{"formula": "Ti3Cu2Al2", "sg": "I4mm, No. 107", "case": "biaxially strained by -3% in the (001) plane", "xc": "DFT (r2SCAN)", "unit-cell parameter a [Å]": 2.779, "lattice constant c [Å]": 26.12, "theoretical density [g/cc]": 5.343, "average nearest-neighbour interatomic distance [Å]": 2.616, "shortest Ti nearest-neighbour distance [Å]": 2.701, "maximum first-shell bond length around titanium [Å]": 2.872}
{"formula": "In3Al2P5", "sg": "Imm2", "xc": "DFT (LDA)", "calculated bandgap energy [eV]": 1.34, "expt.": "In3Al2P5 (alloy, P63mc): band gap = 2.23 eV (nanostructure, 300 K, photoluminescence)"}
{"formula": "NbWO4", "sg": "Cmmm, No. 65", "case": "biaxially strained by +3% in the (001) plane", "xc": "PW91", "DOS within ~0.2 eV of E_F [states/eV per atom]": 0.514}
{"formula": "cubic perovskite ScLaO3", "case": "lattice parameters set to ScInO3 values", "xc": "revPBE", "Hill shear modulus [GPa]": 88.58, "polycrystalline Young's modulus (Hill) [GPa]": 221.8, "c11 [GPa]": 307.5, "c12 [GPa]": 69.68, "c44 [GPa]": 72.62}
{"formula": "rhombohedral BiAlO3", "xc": "DFT (PBEsol)", "calculated bandgap energy [eV]": 2.79}
{"formula": "rock-salt lead monoselenide", "xc": "PET-MAD-S 1.6 (machine-learned potential)", "volume per atom [Å3/atom]": 29.6, "expt.": "volume = 28.67 Å³/atom (298 K, diffraction)"}
{"formula": "HfNbS4", "case": "sheet, -2% biaxial strain in its plane", "xc": "DFT (PBEsol)", "vacuum work function [eV]": 5.53}
{"formula": "iridium(IV) oxide (IrO2)", "case": "2D slab, +2% in-plane biaxial strain", "xc": "DFT (PBEsol)", "vacuum work function [eV]": 6.30}